[r²SCAN] BaLu₂As₂ [I4/mmm, #139], lattice fixed to that of BaSc₂As₂: resistivity ρ at 300 K = 70.0 μΩ cm
[GGA-PBEsol] TiPd₂In [P4/mmm, #123]: resistivity ρ at 300 K = 43.3 μΩ cm
[r²SCAN] TaWPt₆ [P6̄m2, #187]: resistivity ρ at 300 K = 24.9 μΩ cm
[r²SCAN] HfMoC [P31m, #157] (remark: doubtful): resistivity ρ at 300 K = 103.5 μΩ cm
[r²SCAN] Ti₃MoSi₂ [P4/mmm, #123]: resistivity ρ at 300 K = 70.4 μΩ cm
[r²SCAN] Ti₂TaSi₆ [C222, #21]: resistivity ρ at 300 K = 12.6 μΩ cm
[r²SCAN] SrAgIn2 [R3m]: resistivity ρ at 300 K = 23.5 μΩ cm
[GGA-PBEsol] Zr₂CO [Pmma, #51], lattice fixed to that of Zr₂CN: resistivity ρ at 300 K = 30.1 μΩ cm
[r²SCAN] V₂CGe [P6₃/mmc, #194], at a pressure of 3 GPa: resistivity ρ at 300 K = 27.2 μΩ cm; vs observed: V2CGe (P63/mmc) at ambient pressure: resistivity = 21 μΩ cm (295 K)
[r²SCAN] BaAgGe [P4/nmm, #129]: resistivity ρ at 300 K = 70.5 μΩ cm
[r²SCAN] kotulskite (PdTe) [P63/mmc]: resistivity ρ at 300 K = 29.5 μΩ cm; vs observed: resistivity = 61.7 μΩ cm (NiAs-type hexagonal, single crystal, 300 K, four-probe resistivity)
[r²SCAN] LaCu₅ [F4̄3m, #216]: resistivity ρ at 300 K = 29.7 μΩ cm